DFT results

| crystal | space group | system | theory | remark | result | measured |
|---|---|---|---|---|---|---|
| 2H-ZnS | - | +1.5% uniaxial strain along [1-100] | GGA-PBE | - | calculated Eg^dir 2.021 eV | unstrained ZnS (2H, P63mc): band gap 3.91 eV (2 K, gap at Gamma) |
| TaTeSe | - | ultrathin sheet, on the lattice of MoTeSe | r2SCAN+rVV10 | - | work function φ 4.99 eV | - |
| M'-type LuTaO4 | - | - | LAK | - | calculated Eg^dir 5.092 eV | - |
| W4S5Se3 | Cm | +3% biaxial strain in the (100) plane, other dimensions held | PBE+D3(BJ) | - | avg. NN distance rNN 2.460 angstrom; shortest bond length from W to its first coordination sphere 2.426 angstrom; longest W–neighbour distance in the first coordination sphere 2.560 angstrom | - |
| CdSn3O4 | Cm | - | PW91 | - | calculated band gap Eg 0.40 eV | - |
| PbBiSbTe4 | I-4m2 | - | PET-OMat-S (machine-learned potential) | - | volume per atom 36.5 Å^3/atom | - |
| SnSi3 | R3m | - | GFN1-xTB (tight binding) | - | elastic stiffness coefficient c44 27.55 GPa | - |
| PbO | P4/nmm | - | DFT-LDA | - | volume per atom 19.4 Å^3/atom | volume 19.65 Å³/atom (30 K, diffraction) |
| PtCu3Sn4 | P2/m | +1% biaxial strain in the (010) plane | vdW-DF-cx | - | calculated band gap Eg 0.00 eV | - |
| BaSrZr2O6 | P4/mmm | -2.4% biaxial strain in the (110) plane | GGA-PBE | - | electron effective mass 0.49 m_e | - |
| CuAlO2 | P4mm | - | GGA-PBEsol | - | volume per atom 10.5 Å^3/atom | CuAlO2 (R-3m): volume 10.04 Å³/atom (diffraction) |
| cubic GaAs | - | -1% biaxial strain in the (001) plane | GGA-PBEsol | - | volume per atom 22.9 Å^3/atom | unstrained GaAs (F-43m): volume 22.59 Å³/atom (diffraction) |
| chalcopyrite CuGaTe2 | - | - | GGA-PBE | - | volume per atom 28.3 Å^3/atom | - |
| SbGaSeTe2 | R3m | - | PBE+D3(BJ) | - | DOS within ~0.2 eV of EF 0.182 states/eV per atom | - |
| SnGeO4 | P-3m1 | -1% biaxial strain in the (0001) plane | DFT-LDA | - | calculated Eg^dir 2.570 eV | - |
| Sn5GeSi10 | P2 | +2% biaxial strain in the (100) plane | PET-MAD-S 1.6 (machine-learned potential) | - | volume per atom 25.0 Å^3/atom | - |
| ZrTiC2 | P-6m2 | - | GGA-PBE | - | volume per atom 11.5 Å^3/atom | - |
| PtPdNi2Ge4 | Pm | +1% biaxial strain in the (001) plane | GGA-PBEsol | doubtful: the average over energy may be far from the value at the Fermi level itself, and can even change the other way | DOS within ~0.2 eV of EF 0.285 states/eV per atom | - |
| BiSbS3 | - | ultrathin sheet | HSE06@PBE | doubtful | E_vac − E_VBM 6.48 eV | - |
| TlBr | Pm-3m | on the lattice of TlCl | DFT-LDA | - | orientationally averaged effective hole mass (harmonic average) 0.177 m_e | unstrained TlBr (cubic, Pm-3m): hole mass 0.7 m_e (polaron) |
| Cd4HgTe5 | Imm2 | - | DFT-LDA | - | calculated band gap Eg 0.39 eV | Cd4HgTe5 (alloy, F-43m): band gap 1.05 eV (300 K, optical transmission) |
| Ba2Ni2Cd | C2/c | - | GGA-PBE | - | E_f -0.05 eV/atom | - |
| CdSn5S6 | Pm | +1.5% biaxial strain in the (010) plane, other dimensions held | rVV10 | - | orientationally averaged effective hole mass (harmonic average) 0.470 m_e; total energy per atom referenced to zero strain 2.318 meV per atom; mean biaxial stress (tension positive) 0.929 GPa | - |
| Mn2FePt3 | Pmmm | - | GGA-PBE | not the ground state | net magnetic moment μ 1.86 μ_B/atom | - |
| PbGeO3 | Cmcm | - | MACE-MPA-0+D3(BJ) (machine-learned potential) | - | E_f -1.54 eV/atom | - |
| Hf2S3Se | - | sheet | GGA-PBEsol | - | E_f -1.52 eV/atom | - |
| TiNbGe2 | R-3m | - | SevenNet-l3i5 (machine-learned potential) | - | lowest zone-centre optic mode frequency (negative when imaginary) 145.5 cm^-1 | - |
| TiIrO4 | I-4m2 | +2% uniaxial strain along [110] | GGA-PBE | - | unit-cell edge length a 3.877 angstrom; c 9.809 angstrom; density 6.854 g/cc; avg. NN distance rNN 1.984 angstrom; shortest bond length from Ir to its first coordination sphere 1.987 angstrom; longest Ir–neighbour distance in the first coordination sphere 2.048 angstrom | - |
| MgSnCSe | R3m | - | rSCAN | doubtful: it includes the strain energy of another functional's geometry | E_f 0.31 eV/atom | - |
| Cd2Zn3Se4Te | Imm2 | -1.5% biaxial strain in the (001) plane | GGA-PBE | - | total energy per atom referenced to zero strain 2.365 meV per atom; mean biaxial stress (tension positive) -0.874 GPa | - |
| MgCdS2 | R3m | - | r2SCAN+rVV10 | - | E_f -1.25 eV/atom | - |
| Sb4Se3Te3 | Pm | -3% uniaxial strain along [100], other dimensions held | PBE+D3(BJ) | - | total energy per atom referenced to zero strain 4.910 meV per atom; σ_uniaxial (tensile > 0) -1.827 GPa | - |